r²SCAN+rVV10 with independent particles and HSE06's gap, where absorption reaches 1 per μm predicts that Cs2AgVS4 (Fddd) (r2SCAN+rVV10 optimized structure) (remark: by direct transitions alone, 0.20 eV above the indirect gap) has a computed optical gap of 2.61 eV. r²SCAN+rVV10 with independent particles and HSE06's gap, where absorption reaches 1 per μm predicts that Cs3Bi2I6Cl3 (P-3m1) (r2SCAN+rVV10 optimized structure) has a computed optical gap of 2.81 eV. Experiment gives it a band gap of 2.07 eV. G0W0 and the Wannier-Mott model, for the lowest exciton, which may be dark or indirect predicts that Li2PbGeS4 (I-42m) (on the r2SCAN structure) (remark: with the binding by the Wannier–Mott model) has a computed optical gap of 3.46 eV. Measurements on it find a band gap of 2.41 eV (tetragonal). r²SCAN with independent particles and HSE06's gap, where absorption reaches 1 per μm gives BaCuTeF (P4/nmm) (on the r2SCAN structure) a computed optical gap of 2.65 eV. Experiment gives BaCuTeF (P4/nmm) a band gap of 2.3 eV (298 K, bulk sample). G0W0 and the Bethe-Salpeter equation, for the lowest exciton, which may be dark or indirect predicts that Rb3Ta2AsS11 (Cc) (r2SCAN+rVV10 optimized structure) (remark: estimated for the indirect exciton, with the direct one at 2.57 eV) has a computed optical gap of 2.50 eV. In the lab, it shows an optical gap of 2.21 eV (powder, electronic absorption spectroscopy). r²SCAN+rVV10 with independent particles and r²SCAN+rVV10's gap, where absorption reaches 1 per μm predicts that greenockite (CdS) (r2SCAN+rVV10 optimized structure) has a computed optical gap of 1.65 eV. Measurements on it find a band gap of 2.41 eV (wurtzite, 300 K). r²SCAN+rVV10 with independent particles and G0W0's gap, where absorption reaches 1 per μm predicts that BiTeI (P3m1) (r2SCAN+rVV10 optimized structure) has a computed optical gap of 1.93 eV. In the lab, it shows an optical gap of 0.45 eV (295 K, indirect edge, includes participating phonon energy, absorption edge). G0W0 and the Wannier-Mott model, for the lowest exciton, which may be dark or indirect predicts that tetragonal TlS (I4/mcm) (on the r2SCAN+rVV10 structure) (remark: estimated for the indirect exciton, with the direct one at 1.79 eV, and with the binding by the Wannier–Mott model) has a computed optical gap of 1.30 eV. Measurements on TlS (I4/mcm) find a band gap of 0.94 eV (thermal gap from electrical transport). G0W0 and the Wannier-Mott model, for the lowest exciton, which may be dark or indirect predicts that B4C (Cm) (on the r2SCAN structure) (remark: estimated for the indirect exciton, with the direct one at 4.27 eV, and with the binding by the Wannier–Mott model) has a computed optical gap of 3.92 eV. In the lab, B4C (R-3m) shows a band gap of 2.09 eV (boron carbide, exact stoichiometry not stated; later revised value). G0W0 and the Bethe-Salpeter equation, for the lowest exciton, which may be dark or indirect gives Li2In2SiS6 (Cc) (on the r2SCAN structure) a computed optical gap of 3.59 eV. In experiments on it, the band gap is 3.61 eV. G0W0 and the Bethe-Salpeter equation, for the lowest exciton, which may be dark or indirect predicts that Sn2Ta2O7 (Fd-3m) (on the r2SCAN structure) (remark: estimated for the indirect exciton, with the direct one at 2.47 eV) has a computed optical gap of 2.33 eV. r²SCAN with independent particles and HSE06's gap, where absorption reaches 1 per μm gives BaCrO4 (Pnma) (on the r2SCAN structure) a computed optical gap of 4.41 eV. In the lab, BaCrO4 (Pnma) shows a band gap of 2.6 eV.